Simulation summary

Task: estimate the r2SCAN+U result for HgNiMn2O6 (R3).
Answer: shear modulus G 59 GPa and Young's modulus 160 GPa

Q: What does r2SCAN give for CsB2C12 (P6/m)?
A: The ΔEf is -0.03 eV/atom.

Task: estimate the HSE06 result for silver bismuth sulfide (C2/c) (temperature: 300).
Answer: lattice thermal cond. κ_latt ∥ c (T = 300 K, HSE06, Boltzmann eq.) 0.73 W m⁻¹ K⁻¹
In experiments on AgBiS2 (alloy, Fm-3m), the thermal conductivity is 0.68 W/(m K) (298 K, less the electrons' part).

Task: estimate the HSE06, on the structure from r2SCAN result for YRuO4 (P2_1/c).
Answer: high-frequency dielectric constant ε∞ 7.10

Task: estimate the r2SCAN result for ScMgNiGa2Al10 (P4mm) (spin-orbit: if heavy).
Answer: phonon-limited resistivity at 300 K along the most conductive direction (r2SCAN, with any spin-orbit correction) 7.15 μΩ·cm, resistivity anisotropy ρ_max/ρ_min (r2SCAN, with any spin-orbit correction) 4.47, r2SCAN Ziman electron-phonon resistivity at 77 K, SOC-corrected where applicable 1.12 μΩ·cm, r2SCAN phonon-limited temperature coefficient of resistivity α at 300 K with any correction for spin-orbit coupling 0.386 % per K, Drude relaxation time at 300 K (r2SCAN, with any spin-orbit correction) 14.2 fs and plasma frequency (r2SCAN, with any SOC correction) 5.97 eV

Task: estimate the HSE06 result for Li6LaSb3 (R-3m).
Answer: ΔEf -0.91 eV/atom

Task: estimate the r2SCAN+D4 result for Ga2TeSe (P6_3mc).
Answer: B0 27 GPa

Q: What does r2SCAN give for Al2TiSn3Ta2O16 (P2)?
A: The shear modulus G is 99 GPa and the Young's modulus is 259 GPa.

Task: estimate the DD-RSH-CAM result for boron oxide (Imm2).
Answer: theoretical energy by which the lowest direct gap exceeds the band gap with the DD-RSH-CAM functional 0.00 eV

Task: estimate the r2SCAN result for Ba13O12 (Immm).
Answer: spectral width of the transparent region above the lowest plasmon frequency 0.16 eV, bandwidth of hyperbolic dispersion 0.21 eV, chroma 9, lightness L* 36, colour coordinate a* 2 and b* color value (+ yellow, − blue) -8

Q: What does PBEsol give for La2Si2ON4(20-1) surface (P2_1)?
A: The ionization potential is 3.94 eV.

Q: What does r2SCAN+rVV10 give for SrZrTe2 (P63/mmc)?
A: The atomic volume is 29.5 Å^3/atom.